[r²SCAN shifted to the HSE06 gap] OsNaF₈ (P4/nmm, no. 129): long-wavelength refractive index = 1.75, high-frequency dielectric constant = 3.07, refractive index n (λ = 589 nm) = 1.80, zero-frequency electronic birefringence Δn(0) = 0.040, birefringence at 589 nm = 0.016, Abbe number Vd = 15
[r²SCAN+rVV10 shifted to the HSE06 gap] TcTl₂Br₆ (Fm3̄m, no. 225): long-wavelength refractive index = 2.32, high-frequency dielectric constant = 5.40, refractive index n (λ = 589 nm) = 2.53, optical absorption edge at 1 μm⁻¹ (direct transitions only) = 2.74 eV, calculated absorption edge offset above Eg = 0.30 eV, optical absorption edge at 10 μm⁻¹ (direct transitions only) = 2.83 eV
[r²SCAN shifted to the HSE06 gap] Zn₄NaAs₃ (R3̄m, no. 166): long-wavelength refractive index = 3.42, high-frequency dielectric constant = 11.7, refractive index n (λ = 589 nm) = 4.28, zero-frequency electronic birefringence Δn(0) = 0.244, birefringence at 589 nm = 0.472, optical absorption edge at 1 μm⁻¹ (direct transitions only) = 1.57 eV
[r²SCAN shifted to the HSE06 gap] CdGeP₂O₈ (C2/m, no. 12): long-wavelength refractive index = 1.71, high-frequency dielectric constant = 2.92, refractive index n (λ = 589 nm) = 1.72, zero-frequency electronic birefringence Δn(0) = 0.044, birefringence at 589 nm = 0.046, Abbe number Vd = 68
[r²SCAN+rVV10 shifted to the HSE06 gap] KRbCsSb (P3̄m1, no. 164): long-wavelength refractive index = 2.53, high-frequency dielectric constant = 6.41, refractive index n (λ = 589 nm) = 2.76, zero-frequency electronic birefringence Δn(0) = 0.104, birefringence at 589 nm = 0.697, optical absorption edge at 1 μm⁻¹ (direct transitions only) = 1.14 eV
[r²SCAN shifted to the HSE06 gap] BaCaSi (P4/nmm): long-wavelength refractive index = 3.74, high-frequency dielectric constant = 14.0, refractive index n (λ = 589 nm) = 4.52, zero-frequency electronic birefringence Δn(0) = 0.048, birefringence at 589 nm = 1.054, optical absorption edge at 1 μm⁻¹ (direct transitions only) = 0.47 eV
[r²SCAN shifted to the HSE06 gap] RuSrF₆ (C2, no. 5): long-wavelength refractive index = 1.56, high-frequency dielectric constant = 2.45, refractive index n (λ = 589 nm) = 1.59, zero-frequency electronic birefringence Δn(0) = 0.028, birefringence at 589 nm = 0.031, optical absorption edge at 1 μm⁻¹ (direct transitions only) = 2.63 eV
[r²SCAN shifted to the HSE06 gap] KSO3Cl (Pnma): long-wavelength refractive index = 1.61, high-frequency dielectric constant = 2.58, refractive index n (λ = 589 nm) = 1.62, zero-frequency electronic birefringence Δn(0) = 0.075, birefringence at 589 nm = 0.083, Abbe number Vd = 54
[r²SCAN+U shifted to the HSE06 gap] CeLi₂KBr₆ (R3, no. 146): long-wavelength refractive index = 1.67, high-frequency dielectric constant = 2.80, refractive index n (λ = 589 nm) = 1.69, zero-frequency electronic birefringence Δn(0) = 0.008, birefringence at 589 nm = 0.009, Abbe number Vd = 50
[r²SCAN+rVV10 shifted to the HSE06 gap] C20H22MnN12O4 (P-1): long-wavelength refractive index = 1.75, high-frequency dielectric constant = 3.06, refractive index n (λ = 589 nm) = 1.79, zero-frequency electronic birefringence Δn(0) = 0.451, birefringence at 589 nm = 0.499, Abbe number Vd = 28
[r²SCAN+rVV10 shifted to the HSE06 gap] Li3AgAt4 (I-42m): long-wavelength refractive index = 2.01, high-frequency dielectric constant = 4.05, refractive index n (λ = 589 nm) = 2.10, zero-frequency electronic birefringence Δn(0) = 0.003, birefringence at 589 nm = 0.005, Abbe number Vd = 16
[r²SCAN+rVV10 shifted to the HSE06 gap] VRb₂SeS₂ (C2/m, no. 12): long-wavelength refractive index = 2.13, high-frequency dielectric constant = 4.52, refractive index n (λ = 589 nm) = 2.33, zero-frequency electronic birefringence Δn(0) = 0.321, birefringence at 589 nm = 0.523, optical absorption edge at 1 μm⁻¹ (direct transitions only) = 2.17 eV
[r²SCAN+rVV10 shifted to the HSE06 gap] C₁₅H₁₅N₃S (P1̄, no. 2): long-wavelength refractive index = 1.90, high-frequency dielectric constant = 3.60, refractive index n (λ = 589 nm) = 1.99, zero-frequency electronic birefringence Δn(0) = 0.486, birefringence at 589 nm = 0.615, Abbe number Vd = 11
[r²SCAN shifted to the HSE06 gap] ordered Cd₀.₅Zn₀.₅S (P4̄m2, no. 115): long-wavelength refractive index = 2.30, high-frequency dielectric constant = 5.27, refractive index n (λ = 589 nm) = 2.43, zero-frequency electronic birefringence Δn(0) = 0.019, birefringence at 589 nm = 0.014, optical absorption edge at 1 μm⁻¹ (direct transitions only) = 2.58 eV
[r²SCAN shifted to the HSE06 gap] double perovskite barium lutetium tantalate: long-wavelength refractive index = 2.03, high-frequency dielectric constant = 4.10, refractive index n (λ = 589 nm) = 2.07, Abbe number Vd = 37, optical absorption edge at 1 μm⁻¹ (direct transitions only) = 5.05 eV, calculated absorption edge offset above Eg = 0.00 eV
[r²SCAN shifted to the HSE06 gap] CuK₄Ge₂O₇ (P1̄, no. 2): long-wavelength refractive index = 1.59, high-frequency dielectric constant = 2.53, refractive index n (λ = 589 nm) = 1.61, zero-frequency electronic birefringence Δn(0) = 0.086, birefringence at 589 nm = 0.096, Abbe number Vd = 43
[r²SCAN shifted to the HSE06 gap] CrAcO₄Br (C2/m, no. 12): long-wavelength refractive index = 2.05, high-frequency dielectric constant = 4.19, refractive index n (λ = 589 nm) = 2.18, zero-frequency electronic birefringence Δn(0) = 0.156, birefringence at 589 nm = 0.184, optical absorption edge at 1 μm⁻¹ (direct transitions only) = 2.81 eV
[r²SCAN shifted to the HSE06 gap] Sc₂O₃ (scandium(III) oxide) (Pna2₁, no. 33): long-wavelength refractive index = 1.96, high-frequency dielectric constant = 3.85, refractive index n (λ = 589 nm) = 2.00, zero-frequency electronic birefringence Δn(0) = 0.052, birefringence at 589 nm = 0.055, Abbe number Vd = 40; vs experiment: Sc2O3 (Ia-3): electronic permittivity 4 (square of refractive index); Sc2O3 (phase not stated): refractive index 1.994 (at 589 nm, only one index listed)
[r²SCAN+U shifted to the HSE06 gap] YFeAs₂O₈ (I4̄m2, no. 119): long-wavelength refractive index = 1.95, high-frequency dielectric constant = 3.80, refractive index n (λ = 589 nm) = 2.01, zero-frequency electronic birefringence Δn(0) = 0.141, birefringence at 589 nm = 0.157, Abbe number Vd = 18
[r²SCAN+rVV10 shifted to the HSE06 gap] Cu₂MoS₄ (copper(I) tetrathiomolybdate) (P4̄2m, no. 111): long-wavelength refractive index = 2.71, high-frequency dielectric constant = 7.33, refractive index n (λ = 589 nm) = 3.10, zero-frequency electronic birefringence Δn(0) = 0.325, birefringence at 589 nm = 0.424, optical absorption edge at 1 μm⁻¹ (direct transitions only) = 2.35 eV
[r²SCAN shifted to the HSE06 gap] LaTaO₄ (lanthanum tantalate) (I4₁/a, no. 88): long-wavelength refractive index = 2.00, high-frequency dielectric constant = 3.98, refractive index n (λ = 589 nm) = 2.03, zero-frequency electronic birefringence Δn(0) = 0.040, birefringence at 589 nm = 0.043, Abbe number Vd = 45; vs experiment: LaTaO4 (monoclinic P21/c): electronic permittivity 4.63 (ceramic, 300 K, infrared reflectivity fit)
[r²SCAN+rVV10 shifted to the HSE06 gap] C10H14O2 (Cc): long-wavelength refractive index = 1.63, high-frequency dielectric constant = 2.67, refractive index n (λ = 589 nm) = 1.65, zero-frequency electronic birefringence Δn(0) = 0.137, birefringence at 589 nm = 0.150, Abbe number Vd = 51
[r²SCAN+rVV10 shifted to the HSE06 gap] AuHgK₂Cl₆ (C2/m, no. 12): long-wavelength refractive index = 2.03, high-frequency dielectric constant = 4.12, refractive index n (λ = 589 nm) = 1.72, zero-frequency electronic birefringence Δn(0) = 0.409, birefringence at 589 nm = 0.763, optical absorption edge at 1 μm⁻¹ (direct transitions only) = 1.56 eV
[r²SCAN+rVV10 shifted to the HSE06 gap] C₉H₁₄N₄O₃ (Pc, no. 7): long-wavelength refractive index = 1.64, high-frequency dielectric constant = 2.70, refractive index n (λ = 589 nm) = 1.67, zero-frequency electronic birefringence Δn(0) = 0.107, birefringence at 589 nm = 0.115, Abbe number Vd = 42
[r²SCAN+rVV10 shifted to the HSE06 gap] Ca₃GeSe₄ (Pmm2, no. 25): long-wavelength refractive index = 2.79, high-frequency dielectric constant = 7.81, refractive index n (λ = 589 nm) = 3.09, zero-frequency electronic birefringence Δn(0) = 0.330, birefringence at 589 nm = 0.543, optical absorption edge at 1 μm⁻¹ (direct transitions only) = 1.51 eV
[r²SCAN+rVV10 shifted to the HSE06 gap] Tl₂GeTeO₆ (R3, no. 146): long-wavelength refractive index = 2.08, high-frequency dielectric constant = 4.33, refractive index n (λ = 589 nm) = 2.17, zero-frequency electronic birefringence Δn(0) = 0.022, birefringence at 589 nm = 0.024, Abbe number Vd = 16
[r²SCAN+rVV10 shifted to the HSE06 gap] In₂BiSe₄ (I4/m, no. 87): long-wavelength refractive index = 2.87, high-frequency dielectric constant = 8.21, refractive index n (λ = 589 nm) = 3.28, zero-frequency electronic birefringence Δn(0) = 0.285, birefringence at 589 nm = 0.684, optical absorption edge at 1 μm⁻¹ (direct transitions only) = 1.74 eV
[r²SCAN+rVV10 shifted to the HSE06 gap] ordered W₀.₅Mo₀.₅Te₂ (P6̄m2, no. 187): long-wavelength refractive index = 3.83, high-frequency dielectric constant = 14.7, refractive index n (λ = 589 nm) = 4.67, zero-frequency electronic birefringence Δn(0) = 0.764, birefringence at 589 nm = 1.102, optical absorption edge at 1 μm⁻¹ (direct transitions only) = 1.40 eV
[r²SCAN+U shifted to the HSE06 gap] CrKH₂F₆ (C2/c, no. 15): long-wavelength refractive index = 1.41, high-frequency dielectric constant = 1.98, refractive index n (λ = 589 nm) = 1.42, zero-frequency electronic birefringence Δn(0) = 0.051, birefringence at 589 nm = 0.052, Abbe number Vd = 75
[r²SCAN shifted to the HSE06 gap] NaBiW2O8 (I-4): long-wavelength refractive index = 2.15, high-frequency dielectric constant = 4.61, refractive index n (λ = 589 nm) = 2.21, zero-frequency electronic birefringence Δn(0) = 0.067, birefringence at 589 nm = 0.080, Abbe number Vd = 25
[r²SCAN shifted to the HSE06 gap] Ag₃KCs₄F₁₂ (I4/mmm, no. 139): long-wavelength refractive index = 2.07, high-frequency dielectric constant = 4.27, refractive index n (λ = 589 nm) = 3.37, zero-frequency electronic birefringence Δn(0) = 0.133, birefringence at 589 nm = 0.034, optical absorption edge at 1 μm⁻¹ (direct transitions only) = 1.87 eV
[r²SCAN shifted to the HSE06 gap] YSrBS₄ (P2₁/m, no. 11): long-wavelength refractive index = 2.33, high-frequency dielectric constant = 5.42, refractive index n (λ = 589 nm) = 2.43, zero-frequency electronic birefringence Δn(0) = 0.051, birefringence at 589 nm = 0.061, Abbe number Vd = 18